YLuGe2O7 in No. 5 | LC-ωPBE | theoretical direct band gap: 11.26 eV
MgSnF6 in P312 | DFT (PBEsol) | shear modulus (VRH average): 33.09 GPa | E_VRH: 80.89 GPa | c11: 72.88 GPa | c12: 25.90 GPa | c13: 35.51 GPa
Ni2CuSn in Fm-3m, +1% uniaxial strain along [110] | optB88-vdW | N(E) within ~0.2 eV of EF: 0.578 states/eV per atom | average band velocity magnitude at EF: 5.875 10⁵ m/s | ΔE vs. the undeformed cell: 0.122 meV per atom | uniaxial stress (+ tensile, − compressive): 0.426 GPa
Hg2SiS4 in No. 121 | DFT (PBEsol) | wavenumber of the lowest-lying optical phonon at the Brillouin zone centre (negative if imaginary): 32.41 cm-1 | average ε∞: 7.261 | directionally averaged long-wavelength refractive index: 2.695
monoclinic NbTe2 in C2/m, -1.5% biaxial strain in the (100) plane | BLYP | N(E) within ~0.2 eV of EF: 0.451 states/eV per atom
chalcopyrite zinc tin arsenide, +0.8% [110] uniaxial strain | DFT (PBEsol) | theoretical Eg: 0.00 eV [measured: unstrained ZnSnAs2 (I-42d): band gap = 0.7 eV (polycrystal, thermal gap from Arrhenius slope of high-temperature conductivity)]
Ag2TlSe2 in I4/mmm | DFT-LDA (remark: doubtful: it includes the strain energy of another functional's geometry) | E_form: -0.04 eV/atom
dimolybdenum nitride in No. 141, +2.4% strain along the [110] axis, no transverse cell relaxation | DFT (PBEsol) | optical reflectivity at a wavelength of 589 nm: 58.78 % | refractive index at 589 nm: 4.391 | extinction coefficient k at 589 nm: 3.680 | refractive index at 193 nm: 1.322 | extinction coefficient k at 193 nm: 2.440
WRuCoAl in No. 47 | DFT (PBEsol) | density: 11.53 g cm⁻³ | mean NN distance: 2.579 angstrom | lattice constant a: 2.966 angstrom | length of lattice vector b: 4.221 angstrom | cell length c: 4.267 angstrom | mean distance between the tungsten site and the 8 closest atoms: 2.589 angstrom
Sc3CoIn in No. 194, -1.6% [1-100] uniaxial strain | DFT (PBEsol) | atomic volume: 20.1 Å³/atom
Ti4Ag3 in No. 139 | MACE-MPA-0 (machine-learned potential) | atomic volume: 17.4 Å³/atom
La5SbBi4 in No. 87 | hybrid DFT (HSE06) (remark: doubtful: it includes the strain energy of another functional's geometry) | E_form: -1.36 eV/atom